According to HSE06, with r2SCAN's spin-orbit correction, AgMgGaSe3 (space group C2221) (light: 520, lifetime: 1, gap: HSE06, bands: semilocal) has a calculated energy gap of the cell's light-absorbing material of 2.01 eV. According to G0W0@r2SCAN, with r2SCAN's spin-orbit correction, Ba3In2O6 (space group No. 139) (light: lamp, lifetime: 1, gap: G0W0, bands: semilocal) has a calculated energy gap of the cell's light-absorbing material of 2.52 eV. Experiment gives Ba3In2O6 (I4/mmm) a band gap of 2.8 eV (tetragonal, powder). At the HSE06, with r2SCAN's spin-orbit correction level, indium(III) phosphide shows a calculated energy gap of the cell's light-absorbing material of 1.34 eV. In the lab, InP (F-43m) shows a band gap of 1.34 eV (zincblende, 300 K, direct). According to HSE06, with r2SCAN's spin-orbit correction, CdAlSbTe (space group No. 160) has a calculated energy gap of the cell's light-absorbing material of 1.46 eV.